First-principles data

According to PBEsol+DMFT, RhAsS (#198) has a largest lasting moment of a d shell in the paramagnet of 0.000 μB and a largest instantaneous moment of a d shell of 1.179 μB.
At the r2SCAN level, Cd3ZnSeTe3 (Cm) shows a bulk modulus of 44 GPa.
According to PBEsol, LaFeF6 (#225) ((110) plane strained biaxially by +1.6%) (remark: without LO-TO splitting) has a highest zone-center phonon of 580 cm-1.
At the LDA level, AlCoMoNi (#47) (remark: doubtful: it includes the strain energy of another functional's geometry) shows a formation energy of -0.12 eV/atom.
At the LAK level, CuGa3P2Se2 (P-4m2) (remark: doubtful: it includes the strain energy of another functional's geometry) shows a formation energy of -0.58 eV/atom.
At the PBEsol level, MgY2Cu (#99) (remark: doubtful) shows a resistivity from phonons at 300 K (in the basal plane) of 88.96 μΩ cm, a resistivity from phonons at 300 K (along c) of 117.3 μΩ cm, an electron-phonon coupling constant λ of 1.584 and an electrons' mean free path at 300 K of 1.323 nm.
According to PBEsol, Mn3Ge (#139) ((100) plane strained biaxially by -0.5%) (remark: not the ground state) has a lattice constant c of 6.813 Å, a density of 8.598 g/cm³, a mean distance to the nearest neighbour of 2.495 Å, a shortest distance from Mn to its first shell of neighbours of 2.495 Å, a longest distance from Mn to its first shell of neighbours of 2.595 Å and a strain normal to the (100) plane of 0.600 %. As measured, unstrained Mn3Ge (tetragonal D0_22 Heusler, I4/mmm) has a = 3.816, c = 7.261 Å.
According to PET-OMAD-S (machine-learned potential), YPd2Al (#194) (12 GPa) has a volume of 16.7 Å³/atom.
According to r2SCAN, HfMoSi (Fmmm) has a volume of 16.1 Å³/atom.
According to PET-OMAD-S (machine-learned potential), Mn3Co (#221) has a shear modulus (Hill average) of 147.1 GPa, a Young's modulus (Hill average) of 376.0 GPa, an elastic constant C11 of 397.6 GPa, an elastic constant C12 of 223.8 GPa, an elastic constant C44 of 209.3 GPa and a Poisson's ratio (Hill average) of 0.278.
At the HSE12s level, MoRuAg (#107) shows an elastic constant C13 of 118.8 GPa, an elastic constant C33 of 212.0 GPa, an elastic constant C44 of 83.94 GPa, a Poisson's ratio (Hill average) of 0.288, a longitudinal speed of sound in a polycrystal of 5.002 km/s and a transverse speed of sound in a polycrystal of 2.727 km/s.
According to HSE06, BaSr3Cd4In4 (#6) has a density of states within about 0.4 eV of the Fermi level of 0.434 states/eV per atom.